rutile germanium(IV) oxide (-2% uniaxial strain parallel to [001]) was studied in PET-OMat-S (machine-learned potential), where its average volume per atom equals 10 Å^3/atom. In experiments on unstrained GeO2 (P42/mnm), the volume is 9.20 Å³/atom (diffraction).

MgCd2Se3 [Cmc21] (+2% biaxial strain in the (001) plane) was studied in DFT (PBEsol), where its average volume per atom equals 28 Å^3/atom.

Within DFT (PBEsol), tetragonal KN3 [I4/mcm] (-1% uniaxial strain along [100]) is found to have an average volume per atom of 16 Å^3/atom. Experimentally, unstrained KN3 (I4/mcm) has a volume of 16.62 Å³/atom (diffraction).

MgRh2B2 [No. 139] was studied in DFT-LDA, where its average volume per atom equals 11 Å^3/atom.

antiperovskite Sc3InN [No. 221] (-2% uniaxial strain parallel to [111]) was studied in PET-MAD-S 1.6 (machine-learned potential), where its average volume per atom equals 17 Å^3/atom. In experiments on unstrained Sc3InN (Pm-3m), the volume is 17.60 Å³/atom (diffraction).

Within r2SCAN meta-GGA, ZnCd4S3Te2 [No. 1] is found to have an average volume per atom of 28 Å^3/atom.

Within r2SCAN+rVV10, PdV [No. 221] is found to have an average volume per atom of 15 Å^3/atom.

Within r2SCAN meta-GGA, Ru4SnN2O [No. 187] is found to have an average volume per atom of 12 Å^3/atom.

RbLiCd3O4 [No. 8] was studied in r2SCAN meta-GGA, where its average volume per atom equals 15 Å^3/atom.

Within AM05, SrCu2O2 [No. 141] is found to have an average volume per atom of 14 Å^3/atom.

BiSbO4 [I41/a] was studied in HISS, where its average volume per atom equals 13 Å^3/atom. In the lab, BiSbO4 (C2/c) shows a volume of 12.86 Å³/atom (293 K, diffraction).

Within r2SCAN meta-GGA, cubic Mn3Ga [No. 225] (remark: doubtful) is found to have an average volume per atom of 15 Å^3/atom.

vacancy-ordered double perovskite caesium hexachlorogermanate [No. 225] was studied in DFT (PBEsol), where its average volume per atom equals 30 Å^3/atom. Measurements on it find a volume of 29.56 Å³/atom (diffraction).

Within N12, MgLaAgAu [R3m] is found to have an average volume per atom of 23 Å^3/atom.

Within DFT (PBEsol), beta-plumbic oxide (-1.5% uniaxial strain parallel to [100]) is found to have an average volume per atom of 14 Å^3/atom. Experiment gives unstrained PbO2 (P42/mnm) a volume of 13.88 Å³/atom (diffraction).

Nb3N [No. 187] was studied in PET-MAD-S 1.6 (machine-learned potential), where its average volume per atom equals 15 Å^3/atom.